DFT results

SrAg2AlSe4 (space group I222)
functional: DFT-PBEsol
E_form: -0.80 eV atom⁻¹

CrPt₅P (space group P4/mmm), 120° spiral magnetic order
functional: AM05
N(E) within ~0.4 eV of EF: 0.804 states/eV per atom
highest spin magnetic moment among all atomic sites: 2.955 μB
energy relative to the ferromagnetically initialized state: 99.13 meV per Cr atom

C₃H₆N₈ (space group P-1)
functional: rVV10
atomic volume: 8.5 Å³/atom
measured: volume 8.57 Å³/atom (150 K, diffraction)

Cd2Sn2HgTe5 (space group Cm)
functional: PET-OMAD-S (machine-learned potential)
remark: without LO-TO splitting
highest optical phonon frequency at Γ: 120 cm^-1

stannite Cu2CdSnSe4 (space group I-42m), +4.5% shear strain between [100] and [001]
functional: SOGGA
E_strained − E_unstrained: 4.292 meV/atom
shear stress: 1.299 GPa

ScCuGe (space group P6₃/mmc)
functional: PET-OMat-S (machine-learned potential)
E_form: -0.61 eV atom⁻¹

IrAlO₄ (space group I4₁md), at a pressure of 10 GPa
functional: MS-B86bl
reflectivity at 589 nm: 25.68 %
589 nm refractive index: 2.323
extinction coefficient at 589 nm: 1.209
193 nm refractive index: 2.376
extinction coefficient at 193 nm: 0.899

LaCoPb (space group P4/nmm)
functional: DFT (LDA)
magnetic moment per atom: 0.22 μB/atom

fluorite-type PtSn2 (space group Fm-3m), +1.5% biaxial strain in the (111) plane
functional: DFT-r2SCAN
lattice parameter along the a axis: 6.514 angstrom
ρ_calc: 10.40 g/cm3
average nearest-neighbour interatomic distance: 2.781 angstrom
shortest Pt–neighbor distance in the first coordination shell: 2.781 angstrom
distance from platinum to the furthest atom in its first coordination sphere: 2.834 angstrom
strain perpendicular to the (111) plane: -1.650 %
measured: unstrained PtSn2 (cF12, Fm-3m): a = 6.42 Å

HfSHCl (space group R3m)
functional: rev-vdW-DF2
softest optical mode frequency at q = 0 (negative if unstable): 178.7 cm^-1

Mg₃Cd₃S₄Se₂ (space group P3m1), at the lattice parameters of Mg₃Zn₃S₄Se₂
functional: DFT-PBEsol
electron band mass: 0.19 m₀

ZrTaSTe₃ (space group P3m1), under biaxial strain of +3% in the (0001) plane, other dimensions fixed
functional: SCAN+rVV10
N(E) within ~0.2 eV of EF: 0.629 states/eV per atom
E_strained − E_unstrained: 13.61 meV/atom
average in-plane normal stress (+ tensile, − compressive): 2.812 GPa